Computed values

Compound, Symmetry, Case, Theory, Result, measured
silicon tetrahydride, "C2/c, monoclinic", -, DD-r2SCANH, strong-absorption edge at α = 10 × 10⁴ cm⁻¹ 10.53 eV; reflectance at 589 nm 3.793 %; 589 nm refractive index 1.484; optical constant k at λ = 589 nm 0.000; 193 nm refractive index 1.601; optical constant k at λ = 193 nm 0.000, -
K6OSe2, "P-3m1, trigonal", [1-100]–[0001] shear strain: +1.5%, r²SCAN, strong-absorption edge at α = 10 × 10⁴ cm⁻¹ 3.237 eV; reflectance at 589 nm 12.37 %; 589 nm refractive index 2.085; optical constant k at λ = 589 nm 0.011; 193 nm refractive index 1.371; optical constant k at λ = 193 nm 1.523, -
Zn5MgS6, "C222, orthorhombic", -, r²SCAN, strong-absorption edge at α = 10 × 10⁴ cm⁻¹ 4.260 eV; reflectance at 589 nm 17.20 %; 589 nm refractive index 2.417; optical constant k at λ = 589 nm 0.000; 193 nm refractive index 3.040, -
zirconium orthogermanate, "C2/m, monoclinic", -, GW (G₀W₀@HSE06), strong-absorption edge at α = 10 × 10⁴ cm⁻¹ 7.331 eV; reflectance at 589 nm 8.501 %; 589 nm refractive index 1.823; optical constant k at λ = 589 nm 0.000; 193 nm refractive index 2.135; optical constant k at λ = 193 nm 0.000, -
carbon bisulfide, "R-3c, rhombohedral", external pressure of 1 GPa, DD-r2SCANH, strong-absorption edge at α = 10 × 10⁴ cm⁻¹ 5.360 eV; reflectance at 589 nm 12.13 %; 589 nm refractive index 2.069; optical constant k at λ = 589 nm 0.000; 193 nm refractive index 2.566; optical constant k at λ = 193 nm 2.464, -
SnPbK2GeSe4, "Cm, monoclinic", -, GGA-PBEsol, strong-absorption edge at α = 10 × 10⁴ cm⁻¹ 1.458 eV; reflectance at 589 nm 38.49 %; 589 nm refractive index 3.795; optical constant k at λ = 589 nm 1.300; 193 nm refractive index 1.179; optical constant k at λ = 193 nm 1.771, -
cadmium(II) sulfate, "C2/c, monoclinic", -, GGA-PBEsol, strong-absorption edge at α = 10 × 10⁴ cm⁻¹ 5.040 eV; reflectance at 589 nm 7.947 %; 589 nm refractive index 1.785; optical constant k at λ = 589 nm 0.000; 193 nm refractive index 1.978; optical constant k at λ = 193 nm 0.387, -
ytterbium diiodide, "Pnnm, orthorhombic", -, r²SCAN, strong-absorption edge at α = 10 × 10⁴ cm⁻¹ 5.016 eV; reflectance at 589 nm 11.68 %; 589 nm refractive index 2.038; optical constant k at λ = 589 nm 0.000; 193 nm refractive index 2.582; optical constant k at λ = 193 nm 1.479, -
TiHf2S5Se, "P3m1, trigonal", -, r2SCAN+D3(BJ), strong-absorption edge at α = 10 × 10⁴ cm⁻¹ 1.788 eV; reflectance at 589 nm 39.80 %; 589 nm refractive index 4.025; optical constant k at λ = 589 nm 1.221; 193 nm refractive index 2.061; optical constant k at λ = 193 nm 1.659, -
TaLu2LaO7, "Cmcm, orthorhombic", "ε_biax = +1.5% in the (001) plane, all other strains zero", r²SCAN, strong-absorption edge at α = 10 × 10⁴ cm⁻¹ 4.715 eV; reflectance at 589 nm 13.48 %; 589 nm refractive index 2.160; optical constant k at λ = 589 nm 0.000; 193 nm refractive index 2.344; optical constant k at λ = 193 nm 0.942, -
Ti4O4TeS3, "I4mm, tetragonal", lattice fixed to that of Zr4O4TeS3, rev-vdW-DF2, strong-absorption edge at α = 10 × 10⁴ cm⁻¹ 0.859 eV; reflectance at 589 nm 44.46 %; 589 nm refractive index 3.829; optical constant k at λ = 589 nm 2.064; 193 nm refractive index 1.689; optical constant k at λ = 193 nm 1.074, -
Mg2LaTaO6, R-3, at 5 GPa, GGA-PBEsol, strong-absorption edge at α = 10 × 10⁴ cm⁻¹ 4.513 eV; reflectance at 589 nm 14.19 %; 589 nm refractive index 2.209; optical constant k at λ = 589 nm 0.000; 193 nm refractive index 2.157; optical constant k at λ = 193 nm 1.259, -
silver gallium diselenide, "P4_2/m, tetragonal", -, r²SCAN, strong-absorption edge at α = 10 × 10⁴ cm⁻¹ 3.299 eV; reflectance at 589 nm 17.83 %; 589 nm refractive index 2.462; optical constant k at λ = 589 nm 0.000; 193 nm refractive index 1.997; optical constant k at λ = 193 nm 1.880, "AgGaSe2 (chalcopyrite, I-42d): refractive index 2.8"
silicon(IV) selenide, "Ibam, orthorhombic", external pressure of 2 GPa, r2SCAN+D3(BJ), strong-absorption edge at α = 10 × 10⁴ cm⁻¹ 3.309 eV; reflectance at 589 nm 20.80 %; 589 nm refractive index 2.677; optical constant k at λ = 589 nm 0.000; 193 nm refractive index 3.045; optical constant k at λ = 193 nm 2.023, -
GeTiO3, "Pm-3m, cubic", -, HSE, strong-absorption edge at α = 10 × 10⁴ cm⁻¹ 4.160 eV; reflectance at 589 nm 21.66 %; 589 nm refractive index 2.741; optical constant k at λ = 589 nm 0.000; 193 nm refractive index 2.525; optical constant k at λ = 193 nm 2.310, -
ZnMg3CsPAs2, "Pmm2, orthorhombic", (010) plane strained biaxially by -1.5%, SCAN0, strong-absorption edge at α = 10 × 10⁴ cm⁻¹ 3.724 eV; reflectance at 589 nm 21.04 %; 589 nm refractive index 2.695; optical constant k at λ = 589 nm 0.000; 193 nm refractive index 2.008; optical constant k at λ = 193 nm 2.499, -
HfO3, "Cmcm, orthorhombic", (010) plane strained biaxially by -1%, r2SCAN+D3(BJ), strong-absorption edge at α = 10 × 10⁴ cm⁻¹ 6.311 eV; reflectance at 589 nm 11.41 %; 589 nm refractive index 2.020; optical constant k at λ = 589 nm 0.000; 193 nm refractive index 2.619; optical constant k at λ = 193 nm 0.198, -
TaSrNO2, "Pmc2_1, orthorhombic", [010] axis strained uniaxially by +2%, TASK, strong-absorption edge at α = 10 × 10⁴ cm⁻¹ 3.710 eV; reflectance at 589 nm 17.41 %; 589 nm refractive index 2.432; optical constant k at λ = 589 nm 0.002; 193 nm refractive index 2.209; optical constant k at λ = 193 nm 0.987, -
TaGaPb4O8, "Cmmm, orthorhombic", -, GGA-PBEsol, strong-absorption edge at α = 10 × 10⁴ cm⁻¹ 2.763 eV; reflectance at 589 nm 26.90 %; 589 nm refractive index 3.099; optical constant k at λ = 589 nm 0.395; 193 nm refractive index 2.058; optical constant k at λ = 193 nm 2.032, -
germanous oxide, "Pmma, orthorhombic", -, mBEEF, strong-absorption edge at α = 10 × 10⁴ cm⁻¹ 0.706 eV; reflectance at 589 nm 15.56 %; 589 nm refractive index 1.927; optical constant k at λ = 589 nm 0.749; 193 nm refractive index 2.243; optical constant k at λ = 193 nm 1.216, GeO (amorphous): refractive index 1.78
BiCs6SbSe6, "R3m, rhombohedral", lattice fixed to that of Cs6BiSbTe6, HSE, strong-absorption edge at α = 10 × 10⁴ cm⁻¹ 3.110 eV; reflectance at 589 nm 13.42 %; 589 nm refractive index 2.156; optical constant k at λ = 589 nm 0.000; 193 nm refractive index 1.650; optical constant k at λ = 193 nm 1.132, -
cadmium(II) selenide, "I-43m, cubic", lattice fixed to that of HgSe, HSE, strong-absorption edge at α = 10 × 10⁴ cm⁻¹ 2.864 eV; reflectance at 589 nm 18.87 %; 589 nm refractive index 2.503; optical constant k at λ = 589 nm 0.262; 193 nm refractive index 1.531; optical constant k at λ = 193 nm 1.550, unstrained CdSe (P63mc): refractive index 2.542 (at 1014 nm)
MgPbHg6Se8, Pm, -, GGA-PBEsol, strong-absorption edge at α = 10 × 10⁴ cm⁻¹ 1.520 eV; reflectance at 589 nm 31.09 %; 589 nm refractive index 3.254; optical constant k at λ = 589 nm 0.889; 193 nm refractive index 1.889; optical constant k at λ = 193 nm 1.893, -
CaAg2SiS4, "Pmn2_1, orthorhombic", (001) plane strained biaxially by -1.5%, HSE, strong-absorption edge at α = 10 × 10⁴ cm⁻¹ 4.149 eV; reflectance at 589 nm 16.20 %; 589 nm refractive index 2.347; optical constant k at λ = 589 nm 0.000; 193 nm refractive index 2.245; optical constant k at λ = 193 nm 1.331, -
beryllium monoxide, "P4_2/mnm, tetragonal", "ε_biax = +3% in the (100) plane, all other strains zero", SCAN, strong-absorption edge at α = 10 × 10⁴ cm⁻¹ 8.269 eV; reflectance at 589 nm 6.389 %; 589 nm refractive index 1.677; optical constant k at λ = 589 nm 0.000; 193 nm refractive index 1.824; optical constant k at λ = 193 nm 0.000, "unstrained BeO (hexagonal, P63mc): refractive index 1.719 (293 K)"
rhombohedral TaBiBa2O6, -, external pressure of 6 GPa, GGA-PBEsol, strong-absorption edge at α = 10 × 10⁴ cm⁻¹ 3.060 eV; reflectance at 589 nm 19.70 %; 589 nm refractive index 2.596; optical constant k at λ = 589 nm 0.001; 193 nm refractive index 1.990; optical constant k at λ = 193 nm 1.335, -
AlLiK2H6, "Fm-3m, cubic", -, GGA-PBEsol, strong-absorption edge at α = 10 × 10⁴ cm⁻¹ 4.843 eV; reflectance at 589 nm 11.80 %; 589 nm refractive index 2.047; optical constant k at λ = 589 nm 0.000; 193 nm refractive index 1.832; optical constant k at λ = 193 nm 1.951, -
tetragonal SrSnO3, I4/mcm, "-3.6% uniaxial strain along [110], other dimensions held", GGA-PBEsol, strong-absorption edge at α = 10 × 10⁴ cm⁻¹ 3.669 eV; reflectance at 589 nm 13.99 %; 589 nm refractive index 2.195; optical constant k at λ = 589 nm 0.000; 193 nm refractive index 2.618; optical constant k at λ = 193 nm 0.684, -
ZrSeTe, "I2_12_12_1, orthorhombic", "+1% strain along [010], no Poisson relaxation", GGA-PBEsol, strong-absorption edge at α = 10 × 10⁴ cm⁻¹ 1.565 eV; reflectance at 589 nm 37.87 %; 589 nm refractive index 3.744; optical constant k at λ = 589 nm 1.264; 193 nm refractive index 1.482; optical constant k at λ = 193 nm 1.238, -
zinc monoselenide, "I-43m, cubic", -, evGW0@r2SCAN, strong-absorption edge at α = 10 × 10⁴ cm⁻¹ 4.090 eV; reflectance at 589 nm 15.05 %; 589 nm refractive index 2.267; optical constant k at λ = 589 nm 0.000; 193 nm refractive index 2.345; optical constant k at λ = 193 nm 1.047, "ZnSe (F-43m): refractive index 2.4462 (polycrystal, at 2000 nm, 293 K)"
antimony(III) sulfide, "R-3c, rhombohedral", external pressure of 1.5 GPa, r²SCAN, strong-absorption edge at α = 10 × 10⁴ cm⁻¹ 1.852 eV; reflectance at 589 nm 41.21 %; 589 nm refractive index 4.429; optical constant k at λ = 589 nm 0.812; 193 nm refractive index 1.104; optical constant k at λ = 193 nm 1.851, "Sb2S3 (Pnma) at ambient pressure: refractive index 3.308 (at 1550 nm, crystalline state, ellipsometry)"
β-silver bismuth diselenide, -, external pressure of 1.5 GPa, WC, strong-absorption edge at α = 10 × 10⁴ cm⁻¹ 1.262 eV; reflectance at 589 nm 65.88 %; 589 nm refractive index 6.124; optical constant k at λ = 589 nm 4.587; 193 nm refractive index 1.107; optical constant k at λ = 193 nm 1.431, -